Computed values

With PBEsol, we obtain for a neutral Ge interstitial in SnGe2O6 (C2) (36-atom cell, from the pure elements) a formation enthalpy of 1.18 eV.
Calculations on a 2D slab of rhombohedral MoAsF (R3m, #160) (2 ML) with PBE+D3(BJ) (remark: doubtful) yield an ionization potential (IP) of 5.74 eV.
Calculations on the (010) face of monoclinic Si2CGe (Cm, #8) (3.4 Å thick film) with LDA yield an ionization potential (IP) of 5.10 eV.
Calculations on the (110) face of cubic tungsten (Im-3m, #229) (11.2 Å thick film) with LDA+SOC yield a work function φ of 5.09 eV. In the lab, it shows a work function of 5.3 eV (bcc, single crystal, (110) face, thermionic emission).
Calculations on rhombohedral Zn2SSe (R3m, #160) with r2SCAN yield a calculated band gap Eg of 1.91 eV.
With LDA, we obtain for chalcopyrite silver aluminum disulfide a V/N of 20.1 Å^3/atom. As measured, it has a volume of 20.80 Å³/atom (diffraction).
With PBEsol, we obtain for the (110) face of orthorhombic SnPtS4 (Imma, #74) (5.1 Å thick film) an average nearest-neighbor distance ⟨dNN⟩ of 2.345 Å, a slab thickness d between the centres of the outermost atoms of 3.079 Å and a smallest interatomic separation of 2.304 Å.
With vdW-DF-cx, we obtain for the (001) surface of rutile VO2 (P42/mnm) (5.6 Å film) a calculated band gap Eg of 0.00 eV. Experiment gives bulk VO2 (monoclinic) a band gap of 0.7 eV (semiconducting phase below 68 C).
Calculations on the (001) face of rock-salt cesium chloride (13.8 Å thick film) with PBE (remark: doubtful: it includes the strain energy of another functional's geometry) yield a surface energy per unit area of 0.07 J m-2.
Calculations on a sheet of CdGeI4 (Pm) (1 layer) with MACE-MPA-0+D3(BJ) (machine-learned potential) yield an enthalpy of formation of -0.72 eV/atom.
With PBEsol, we obtain for orthorhombic HfSi2C3 (Cmc2_1, #36) a V/N of 11.7 Å^3/atom.
With LDA, we obtain for a 2D slab of tetragonal Ga2SbAs (P4mm, #99) (3 ML) (remark: doubtful) a work function φ of 5.22 eV.
Calculations on monoclinic Na4AuCuP2 (C2/m, #12) with PBE yield a lattice parameter a of 6.933 Å, a b lattice parameter of 8.729 Å and a cell length c of 5.506 Å.
With LDA, we obtain for the (11-20) surface of ZrTi2 (P-6m2) (4.7 Å film) (remark: doubtful: it includes the strain energy of another functional's geometry) a surface energy per unit area of 1.89 J m-2.
Calculations on the (11-20) face of ferroelectric lithium tantalate (R3c, #161) (7.8 Å thick film) with PBE yield an electron affinity (EA) of 3.93 eV.
Calculations on cubic W6CoIr (Pm-3, #200) with PBE yield a mass density of 18.26 g/cm3, an average nearest-neighbor distance ⟨dNN⟩ of 2.548 Å, a lattice parameter a of 4.976 Å and an avg. distance from W to its 14 NNs of 2.891 Å.